SrZnPF (P4/nmm): theory against experiment

Volume: expt.: 18.31 Å³/atom (diffraction) | calculated: r2SCAN 18.15 Å³/atom; PBE+D4 18.16 Å³/atom; PBEsol 17.71 Å³/atom; HSE06 18.39 Å³/atom; SevenNet-0+D3(BJ) (machine-learned potential) 17.71 Å³/atom; PET-MAD-S 1.6+D3(BJ) (machine-learned potential) 17.78 Å³/atom; mBEEF 18.57 Å³/atom; TPSS 18.3 Å³/atom; PET-OMat-S (machine-learned potential) 18.63 Å³/atom; PBE 18.55 Å³/atom; r2SCAN+rVV10 17.88 Å³/atom
Lattice constant a: expt.: 4.032 Å | calculated: PBE 4.045 Å; PBEsol 3.986 Å; HSE06 4.034 Å
Lattice constant c: expt.: 9.011 Å | calculated: HSE06 9.053 Å; PBEsol 8.913 Å; PBE 9.072 Å